AlS2Se2Ta (P-1, triclinic) by rev-vdW-DF2 → DOS near E_F (about ±0.4 eV) 0.201 states/eV per atom
Na4Se4Sn (001) (P-421c, tetragonal), 7.3 Å film by PBEsol → calculated direct band gap 1.738 eV
YTaO4 (yttrium orthotantalate) (Pmn21, orthorhombic), (100) surface, 3.5 Å film by PBEsol → electron affinity (EA) 2.30 eV
CaSiN2 (calcium silicon nitride) (I-42d, tetragonal), (110) surface, 7.4 Å film by HSEsol → calculated E_g 3.76 eV; vs expt.: bulk CaSiN2 (Pbca): optical gap = 4.5 eV (at an unstated temperature, by diffuse reflectance)
AlBaIrSr (Cm, monoclinic) by optB86b-vdW → DOS near E_F (about ±0.4 eV) 0.829 states/eV per atom
AlGaIn5P7 (R3m, rhombohedral), neutral phosphorus vacancy (site 7 of 7), 42-atom cell by SCAN0 → highest spin moment of any atom 0.140 μ_B
As2Ga5PSb2 (P1, triclinic), neutral phosphorus on the gallium site (site 2 of 5), 30-atom cell by r2SCAN → mean outward NN displacement Δr around the defect 0.032 angstrom, displacement d_max of the most displaced host atom 0.227 angstrom
Ta7Mo (Cmmm) by EAM (force field) → average volume per atom 17.7 Å3/atom
Ga7AlN5As3 (Cm), neutral Ga-on-As antisite (site 1 of 3), 32-atom cell by BEEF-vdW → DOS near E_F (about ±0.4 eV) 0.098 states/eV per atom
NTiZr (C2/m, monoclinic), neutral zirconium vacancy, 36-atom cell by HSE03 → DOS near E_F (about ±0.4 eV) 0.547 states/eV per atom
AgSbGa2S5, sheet by LDA (remark: doubtful) → E_vac − E_F 4.27 eV
RbAuSeS2 (C2/c) by r2SCAN → formation energy from the elements -0.56 eV/atom
AsBaHMg (11-20) (P3m1, trigonal), 6.8 Å film by HISS → VBM depth below vacuum 4.60 eV
Ir4Mg3Zr (Im-3m, cubic), neutral iridium on the zirconium site, 32-atom cell, from the pure elements by PBEsol (remark: doubtful) → E_f 3.50 eV
RhSnTa4 (I422, tetragonal) by HSE06 → average volume per atom 18.1 Å3/atom
Ag5O6Pb2 (P-31m, trigonal), neutral boron interstitial, 26-atom cell by LDA → DOS near E_F (about ±0.4 eV) 0.088 states/eV per atom
MgPb4Se5 (C2/m, monoclinic) by r2SCAN → average electron effective mass 0.22 m_e
antifluorite dilithium sulfide, neutral sulfur vacancy, 48-atom cell by PBEsol → calculated largest energy gap near the Fermi level 1.866 eV, calculated gap between the highest occupied and lowest unoccupied levels 1.189 eV
BaCaGa2Pt2 (P-3m1, trigonal), hafnium substituting for calcium, 1 in 4 by AM05 → DOS near E_F (about ±0.4 eV) 0.619 states/eV per atom
ZnSe (R3m), (11-20) surface, 8.0 Å film by HSE06 → calculated direct band gap 3.171 eV; vs expt.: bulk ZnSe (F-43m): band gap = 2.7 eV (bulk)
TiS2 (titanium disulphide) (I41/amd, tetragonal), cerium substituting for titanium, 1 in 8 by PBEsol → lattice parameter c 9.835 angstrom, average nearest-neighbor distance at the 6-coordinate dopant site 2.673 angstrom, change in average atomic volume 7.335 %
CdMg2Te4Zn (Pmm2, orthorhombic) by r2SCAN → directionally averaged hole effective mass (harmonic mean) 0.336 m_e, ΔE_mix vs. Pmm2 CdZn3Te4 and Pmm2 CdMg3Te4 8.002 meV per atom
AgCu6 (R-3), (11-20) surface, 6.8 Å film by r2SCAN+SOC → DOS near E_F (about ±0.2 eV) 0.331 states/eV per atom
GeNbTe4 (Cmc21, orthorhombic), 2D sheet, 1 layer by r2SCAN (remark: doubtful: it includes the strain energy of another functional's geometry) → formation energy from the elements -0.25 eV/atom